Simulation summary

NaCl-type KBr by LDA => V/N 32.1 Å^3/atom [lab value: volume = 35.69 Å³/atom (diffraction)]
Nd2Ru3Fe3Si4 (space group P2/m) by PET-OMat-S (machine-learned potential) => V/N 15.6 Å^3/atom
Hf2Au (space group I4/mmm), -0.75% biaxial strain in the (001) plane by PBEsol => V/N 19.7 Å^3/atom [lab value: unstrained Hf2Au (I4/mmm): volume = 20.19 Å³/atom (diffraction)]
hexagonal SrSnO<sub>3</sub> (space group P6<sub>3</sub>mc, No. 186) by r²SCAN+rVV10 => V/N 16.0 Å^3/atom [lab value: SrSnO3 (Pnma): volume = 13.07 Å³/atom (diffraction)]